Computed values

[EAM (force field)] NiFe (P4mm), (001) biaxial strain, ε = -0.5%: atomic volume = 10.5 Å³ per atom; vs measured: unstrained NiFe (P4/mmm): volume 11.49 Å³/atom (diffraction)
[PBE] Al3PN2 (Cmc2_1), -1.5% [001] uniaxial strain: atomic volume = 13.1 Å³ per atom
[PBEsol] B3PSb2 (P3m1), (0001) biaxial strain, ε = +1%: average electron effective mass = 0.36 m₀
[r²SCAN] Cu2O (copper(I) oxide) (Pn-3m) (remark: without LO-TO splitting): highest-frequency Γ mode without LO–TO splitting = 646 cm-1; vs measured: highest zone-centre phonon 605 cm⁻¹ (cuprite, single crystal, infrared reflectance with Kramers-Kronig transformation)
[PBEsol] GaAl3N4 (P-43m), shear strain of +3.6% between the [001] and [110] directions: harmonic mean of the directional hole effective masses = 0.666 m₀, energy relative to the unstrained structure = 7.419 meV atom⁻¹, shear component of the stress tensor = 6.174 GPa
[PBEsol] K2AgSbBr6 (Fm-3m): average electron effective mass = 0.26 m₀
[PBEsol] BeSiCO (I212121): atomic volume = 9.1 Å³ per atom
[PBEsol] MgCdZn2Se4 (Cm): mass density = 4.891 g/cm³, average distance from each atom to its closest neighbor = 2.485 Å, unit cell dimension a = 15.20 Å, b-axis length = 4.108 Å, c lattice constant = 7.163 Å, conventional-cell β = 117.6 °
[PBE] L12 PdNi3: total magnetic moment per atom = 0.60 μB per atom; vs measured: Ni0.75Pd0.25 (alloy, Fm-3m): saturation moment per atom 0.59 μB
[PBEsol] 4H-gold (remark: without LO-TO splitting): highest-frequency Γ mode without LO–TO splitting = 148 cm-1
[HSEsol] BiSbSe3, nanosheet, both in-plane lattice constants changed by +3%: electron affinity (EA) = 5.52 eV
[PET-OMat-S (machine-learned potential)] CoCrO3 (R32): second-order elastic constant C44 = 143.8 GPa, isotropic Poisson ratio (VRH) = 0.256, longitudinal wave speed c_L in a polycrystal = 8.011 km/s, polycrystalline transverse sound velocity = 4.588 km/s, Debye temperature (elastic) = 718.3 K
[r²SCAN+rVV10] CuC5N3H4S (P2_1), at 6 GPa: atomic volume = 9.3 Å³ per atom; vs measured: CuC5N3H4S (P21) at ambient pressure: volume 12.08 Å³/atom (293 K, diffraction)
[PBEsol] InGaP2 (Pmn21), +2% uniaxial strain along [100]: maximum distance from In to its first-shell neighbors = 2.546 Å, average Poisson strain = -0.503 %
[PBEsol] BaPbZrSnO6 (Pmmm): computed E_g = 3.21 eV
[PBE] ScPb2NbO6 (Pmm2): atomic volume = 14.4 Å³ per atom
[PBE+D3(BJ)] Zn2SbBr (R3m): lowest optical phonon frequency at Γ (imaginary shown as negative) = 25.91 cm-1
[PBEsol] Ti4WC5 (R-3m), under uniaxial strain of +2% in the [0001] direction, other dimensions fixed: average DOS within approximately ±0.2 eV of the Fermi level = 0.229 states/eV per atom, energy relative to the unstrained structure = 6.316 meV atom⁻¹, uniaxial stress (+ tensile, − compressive) = 10.41 GPa
[PBE+D3(BJ)] CdSSe4 (Pmn21), +1.6% uniaxial strain along [100], other dimensions held: harmonic mean of the directional hole effective masses = 0.405 m₀, energy relative to the unstrained structure = 1.140 meV atom⁻¹, uniaxial stress (+ tensile, − compressive) = 0.841 GPa
[PET-OMAD-S (machine-learned potential)] In5Ga3Te8 (C2): bulk modulus B = 23 GPa
[GLLB-SC] MgTe (Fm-3m): computed E_g = 1.79 eV; vs measured: MgTe (F-43m): band gap 3.6 eV
[LDA] NbTaSe2Te2 (P-6m2), at 3 GPa: average DOS within approximately ±0.2 eV of the Fermi level = 1.030 states/eV per atom
[HSE06@PBE] Sr2HfSnO6 (C2/m): computed E_g^dir = 5.972 eV
[LDA] Ni (nickel): bulk modulus B = 251 GPa; vs measured: bulk modulus 190 GPa (polycrystal, 300 K)
[PET-MAD-S 1.6 (machine-learned potential)] Zr4W3N7 (C2/m): bulk modulus B = 205 GPa
[PBE] CoCl2, sheet, +3.6% biaxial strain in its plane: average distance from each atom to its closest neighbor = 2.474 Å, separation of the outermost nuclei along the surface normal = 2.539 Å, distance from chlorine to the closest atom in its first coordination shell = 2.474 Å, maximum distance from Cl to its first-shell neighbors = 2.474 Å
[PBEsol] HfTiSe4, nanosheet: E_vac − E_F = 5.31 eV
[rSCAN] Ba2Ti2Fe2As4O (I4/mmm), (001) biaxial strain, ε = +2.4% (remark: doubtful): average DOS within approximately ±0.4 eV of the Fermi level = 0.636 states/eV per atom
[PET-OMat-S (machine-learned potential)] HfZr3N4 (P-6m2), -1.5% biaxial strain in the (0001) plane: energy relative to the unstrained structure = 9.209 meV atom⁻¹, ⟨σ_∥⟩ (tension positive) = -8.303 GPa
[PBEsol] Tl2VCS (P-6m2): total magnetic moment per atom = 0.16 μB per atom
[r²SCAN] LaAgO2 (R-3m): atomic volume = 19.4 Å³ per atom
[MACE-MPA-0 (machine-learned potential)] Al2SeS (R3m) (remark: doubtful: it includes the strain energy of another functional's geometry): ΔE_f = -0.74 eV/atom